HSE06@PBE gives a (100) slab of GaAl2As3 (about 10 Å thick ({110} on the underlying cubic axes)) an E_vac − E_VBM of 5.60 eV.
revPBE gives a neutral missing B atom in MoB4 (space group No. 71) (40-atom cell, B-rich) (remark: doubtful: it includes the strain energy of another functional's geometry) a defect formation energy of 2.34 eV.
WC predicts that the (0001) surface of trigonal Te (space group P3121) (11.9 Å film) has an E_vac − E_VBM of 5.28 eV. Experiment gives Te (P3121) an ionisation energy of 4.9 eV (photoemission threshold).
SevenNet-l3i5 (machine-learned potential) predicts that B replacing Si in zinc-blende Si0.5Ge0.5 (1 in 16) has an energy of substitution of 0.85 eV.
DFT-HSE06 predicts that a (0001) slab of Al2O3 (about 9 Å thick, with Sc for the outermost Al) has an E_vac − E_VBM of 3.88 eV.
DFT-r2SCAN gives PdNiSi2 (space group No. 25) an average DOS within approximately ±0.2 eV of the Fermi level of 0.268 states/eV per atom and an average electron speed at the Fermi level of 6.457 10⁵ m/s.
PET-OMAD-S (machine-learned potential) predicts that B2 RuAl (space group No. 221) has a VRH shear modulus G of 98.63 GPa, a Hill Young's modulus E_H of 254.9 GPa, an elastic stiffness coefficient c11 of 298.8 GPa, an elastic stiffness coefficient c12 of 157.4 GPa, an elastic stiffness coefficient c44 of 123.3 GPa and an isotropic Poisson ratio (VRH) of 0.292. Measurements on RuAl (Pm-3m) find a shear modulus of 106 GPa (polycrystal, experimental column of Table 8), a Young's modulus of 267 GPa and a Poisson's ratio of 0.28 (polycrystal, experimental column of Table 8).
DFT-PBE gives the ordered In0.25Ga0.25Al0.5P (010) surface (space group No. 8) (5.9 Å film) an E_vac − E_CBM of 4.97 eV.
SevenNet-l3i5 (machine-learned potential) predicts that neutral antisite Al on the Sc sublattice (site 1 of 2) in ordered Sc0.6Al0.4N (space group No. 12) (30-atom cell, from the pure elements) has a defect formation energy of 1.64 eV.
PET-MAD-S 1.6 (machine-learned potential) predicts that Zr replacing Mo in β-MoSi2 (space group No. 180) (1 in 9) has an energy of substitution of 0.38 eV.
SevenNet-0+D3(BJ) (machine-learned potential) gives MgCdSnGeO6 (space group R3) an enthalpy of formation of -1.88 eV per atom.
DFT-PBE gives a neutral missing Ir atom in IrCuAl4 (space group No. 97) (24-atom cell) a mean radial shift ⟨Δr⟩ of the defect's first neighbours (negative if inward) of -0.057 Å and a maximum atomic displacement in the host lattice of 0.162 Å.
SevenNet-0 (machine-learned potential) predicts that Ti3AgS3 (space group No. 194) has an atomic volume of 19.0 Å3/atom.
revPBE predicts that the rhombohedral perovskite CsGeBr3 (11-20) surface (16.0 Å film) has an E_vac − E_CBM of 3.38 eV.
DFT-PBE predicts that the bcc Nb (110) surface (13.9 Å film) has a workfunction of 4.13 eV. When the (110) surface of Nb (Im-3m) is measured, the work function is 4.33 eV ((110) face, photoelectric).
PET-OMAD-S (machine-learned potential) gives the GaAl2P2N (100) surface (space group No. 44) (3.6 Å film) a surface formation energy of 0.82 J/m².
PET-OMAD-S (machine-learned potential) gives Ti replacing Zr in ZrSiS (space group No. 129) (under -2.4% of biaxial strain in the (001) plane, 1 in 8) an energy of substitution of 0.73 eV.
DFT (LDA) predicts that Mn replacing Sc (site 3 of 3) in ordered Sc0.875Al0.125N (space group No. 65) (1 in 14) (remark: doubtful: the run may have ended in a false, metastable or unconverged electronic or spin state) has an energy of substitution of 4.27 eV.
PW91 gives rock-salt InN (space group Fm-3m) a maximum zone-centre phonon frequency ω_max of the modelled cell of 458.7 cm-1.
DFT-r2SCAN predicts that CoIrPdNi5Si8 (space group No. 6) has a ρ_calc of 7.242 g cm⁻³, a mean nearest-neighbour distance of 2.285 Å, a cell length a of 7.817 Å, a b-axis lattice constant of 3.288 Å, a c of 7.848 Å and a ∠(a, c) of the conventional cell of 95.51 deg.
DFT-PBE gives L12-ordered Au3Cu an average DOS within approximately ±0.2 eV of the Fermi level of 0.306 states/eV per atom and an average electron speed at the Fermi level of 8.143 10⁵ m/s.
DFT-PBEsol gives O replacing N (site 6 of 6) in Ta2Nb3VN6 (space group No. 156) (5.56% O) a calculated gap between the highest occupied and lowest unoccupied levels of 0.000 eV.
DFT-PBE gives the PdAg2 (100) surface (space group No. 12) (4.6 Å film) an average DOS within approximately ±0.2 eV of the Fermi level of 0.396 states/eV per atom.
DFT-PBEsol predicts that a neutral missing Mg atom in Cd2MgS3 (space group No. 156) (24-atom cell, from the pure elements) has a defect formation energy of 5.76 eV.